NbMoSi4 (C2/m), under 1.5 GPa
functional: r2SCAN+D3(BJ)
cell volume per atom: 13.7 Å³/atom

Te2Se (R3m), under 1 GPa
functional: PET-MAD-S 1.6+D3(BJ) (machine-learned potential)
cell volume per atom: 29.7 Å³/atom

LaPdPb2Si (I4mm), in the unit cell of LaPdGe2Si
functional: r2SCAN+rVV10+SOC
mean density of states in a window of roughly ±0.2 eV centred on E_F: 0.245 states/eV per atom

MnP-type tungsten phosphide, +1% axial strain in the [100] direction
functional: DFT-HSE06
calculated band gap E_g: 0.00 eV
experimental value: unstrained WP (Pnma): band gap = 0 eV (a metal, no gap)

Sc7In (Fm-3m)
functional: SOGGA
wavenumber of the lowest-lying optical phonon at the Brillouin zone centre (negative if imaginary): 87.23 cm-1

Mg3Hg3Se5Te (P3m1)
functional: DFT-r2SCAN
wavenumber of the lowest-lying optical phonon at the Brillouin zone centre (negative if imaginary): 16.01 cm-1

MgCdPbZnSe4 (I-4), +1% axial strain in the [110] direction
functional: DFT-r2SCAN
remark: without LO-TO splitting
maximum zone-center phonon frequency (no LO-TO splitting): 268 cm-1

Ba2MgCdZn2Se6 (C2/m), -0.8% (010) biaxial strain
functional: DFT-PBEsol
cell volume per atom: 24.7 Å³/atom